formula & symmetry & case & method & remark & highest phonon wavenumber at q = 0 (without LO–TO splitting) [cm⁻¹] & expt. \\
\hline
ordered GaP$_{0.5}$As$_{0.5}$ & R3m & in the In$_2$PAs lattice & PET-OMAD-S (machine-learned potential) & without LO-TO splitting & 266 & - \\
Mg$_2$PbSn$_2$S$_5$ & I4/mmm & - & PET-OMat-S (machine-learned potential) & without LO-TO splitting & 324 & - \\
beta′-ZnAg & - & - & MACE-MPA-0 (machine-learned potential) & without LO-TO splitting & 141 & - \\
ordered Sn$_{0.5}$Ge$_{0.5}$O$_2$ & Cmmm & uniaxial [010] strain of -1.5% & DFT-PBE & without LO-TO splitting & 764 & - \\
carborundum & P-6m2 & - & rev-vdW-DF2 & without LO-TO splitting & 999 & SiC (3-layer polytype, F-43m): highest zone-centre phonon = 795 cm⁻¹ (Raman) \\
aluminium trichloride & C2/m & ε$_{biax}$ = -1.2% in the (001) plane & PBE+D3(BJ) & without LO-TO splitting & 450 & - \\
Sr$_2$GeTe$_3$ & P-3m1 & - & SevenNet-0 (machine-learned potential) & without LO-TO splitting & 158 & - \\
Sc$_2$Pd$_3$Al$_3$ & P-4m2 & - & MACE-MPA-0 (machine-learned potential) & without LO-TO splitting & 324 & - \\
SnBiSbTe$_4$ & - & 2D sheet & DFT-PBEsol & without LO-TO splitting & 165 & - \\
MoOs2Al & Fm-3m & on the lattice of MoFe2Al & DFT (LDA) & without LO-TO splitting & 433 & - \\
HgZnSe2 & P3m1 & -1% uniaxial strain along [0001] & SevenNet-l3i5 (machine-learned potential) & without LO-TO splitting & 190 & - \\
KSrCO$_3$F & P-6m2 & - & DFT-PBE & without LO-TO splitting & 1400 & - \\
Heusler Ni$_2$ZnGe & - & - & RPBE & without LO-TO splitting & 213 & - \\
In$_3$GaTeSe$_3$ & Pm & - & PBE+D3(BJ) & without LO-TO splitting & 248 & - \\
B20 iron monosilicide & - & uniaxial [001] strain of +0.8% & CHGNet 0.3.0 (machine-learned potential) & without LO-TO splitting & 231 & unstrained FeSi (cubic B20, P213): highest zone-centre phonon = 454 cm⁻¹ (single crystal, 4 K, far-infrared reflectivity) \\
TaRuCN & P4/mmm & - & PET-MAD-S 1.6 (machine-learned potential) & without LO-TO splitting & 432 & - \\
GaAlO$_3$ & R3c & under 2.5 GPa pressure & DFT-PBEsol & without LO-TO splitting & 713 & - \\
cubic barium zirconium oxide & Pm-3m & ε$_{biax}$ = +2.4% in the (110) plane & DFT-PBE & without LO-TO splitting & 465 & unstrained BaZrO3 (cubic perovskite, Pm-3m): highest zone-centre phonon = 516 cm⁻¹ (single crystal, infrared reflectivity with Kramers-Kronig analysis) \\
MgCdBr4 & - & sheet & PET-OMAD-S (machine-learned potential) & without LO-TO splitting & 274 & - \\
ordered Cd$_{0.5}$Zn$_{0.5}$S & P3m1 & ε$_{biax}$ = -1% in the (11-20) plane & Stillinger-Weber (force field) & without LO-TO splitting & 458 & - \\
ordered AlSe$_{0.5}$S$_{0.5}$ & P-6m2 & - & PBE+D3 & without LO-TO splitting & 477 & - \\
TiSi4C5 & R3m & - & GFN1-xTB (tight binding) & without LO-TO splitting & 798 & - \\
rock-salt ZrN & Fm-3m & - & PET-OMat-S (machine-learned potential) & without LO-TO splitting & 462 & - \\
GeSi3O8 & Immm & +1.5% biaxial strain in the (001) plane & DFT-PBEsol & without LO-TO splitting & 884 & - \\
IrAl2 & Fm-3m & - & PET-OMat-S (machine-learned potential) & without LO-TO splitting & 307 & - \\
zinc-blende InP & F-43m & +1% biaxial strain in the (001) plane & DFT-PBE & without LO-TO splitting & 280 & unstrained InP (zinc blende (B3), F-43m): highest zone-centre phonon = 306.9 cm⁻¹ (confocal micro-Raman) \\
orthorhombic dicalcium silicide & - & - & SevenNet-0+D3(BJ) (machine-learned potential) & without LO-TO splitting & 251 & - \\
hcp Y & P63/mmc & - & DFT-r2SCAN & without LO-TO splitting & 159 & - \\
TiW & P2$_1$/m & - & DFT-r2SCAN & without LO-TO splitting & 266 & - \\
ZrNb7 & P2/m & - & SevenNet-0 (machine-learned potential) & without LO-TO splitting & 149 & - \\
cubic CsHgCl$_3$ & - & uniaxial [110] strain of -1.5% & MACE-MPA-0 (machine-learned potential) & without LO-TO splitting & 196 & - \\
zinc monoxide & - & uniaxial [11-20] strain of +1% & Tersoff (force field) & without LO-TO splitting & 678 & unstrained ZnO (P63mc): highest zone-centre phonon = 551.7 cm⁻¹ (single crystal, 10 K, inelastic neutron scattering) \\